{"compound": "wurtzite BP", "system": "-2.4% uniaxial deformation along [0001]", "method": "r²SCAN", "volume [Å³/atom]": 11, "experiment": "unstrained BP (F-43m): volume = 11.68 Å³/atom (diffraction)"}
{"compound": "TeO2F2", "space_group": "P4/mmm", "method": "rVV10", "volume [Å³/atom]": 19}
{"compound": "Ir4P4Te3S", "space_group": "R3", "method": "GGA-PBEsol", "volume [Å³/atom]": 17}
{"compound": "ReGaSi", "space_group": "P4/nmm", "method": "GGA-PBEsol", "volume [Å³/atom]": 14}